MACE-MPA-0 (machine-learned potential) predicts that HoFe3Cu2 (P6/mmm) has a K_0 of 106 GPa.
In experiments on TiNiSn (F-43m), the bulk modulus is 124.9 GPa. BLYP gives half-Heusler titanium nickel stannide a K_0 of 122 GPa.
r²SCAN predicts that Fe2AuCo2NiGa2 (P-4m2) (remark: doubtful: it relaxed to a cell whose proportions differ from the given one's by over 8%) has a K_0 of 158 GPa.
PET-MAD-S 1.6 (machine-learned potential) predicts that Pd5ZnBi (P4/mmm) has a K_0 of 127 GPa.